Computed values

tin disulfide (SnS$_2$) in Fd$\bar{3}$m, (001) face, 7.9 Å slab by PBE0@PBE → conduction band minimum below the vacuum level 4.46 eV [measured: SnS2 (2H polytype, hexagonal layered, P-3m1): electron affinity 4.16 eV (single crystal, (001) face, 300 K, IPES and XPS secondary electron cut-off)]
magnesium germanium phosphide (MgGeP$_2$) in I$\bar{4}$2d, (110) face, 8.2 Å slab by GGA-PBEsol → conduction band minimum below the vacuum level 4.41 eV
wolframite-type indium niobate, (001) face, 7.7 Å slab by HSE03 → conduction band minimum below the vacuum level 3.65 eV
boron phosphide (BP), thin film exposing the (110) face, around 8 Å in thickness by revPBE → conduction band minimum below the vacuum level 5.05 eV
HfPtSSe$_3$ in Pm, 2D sheet, N = 2 layers by HSEsol (remark: doubtful) → conduction band minimum below the vacuum level 4.72 eV
Mo4TeS3Se4, sheet by r²SCAN (remark: doubtful) → conduction band minimum below the vacuum level 3.86 eV
CdHgSeTe in R3m, (11$\bar{2}$0) face, 8.9 Å slab by HSE06+D3(BJ) → conduction band minimum below the vacuum level 4.18 eV
Sn$_2$GeSeTe$_2$ in P3m1, (11$\bar{2}$0) face, 8.7 Å slab by r²SCAN → conduction band minimum below the vacuum level 4.00 eV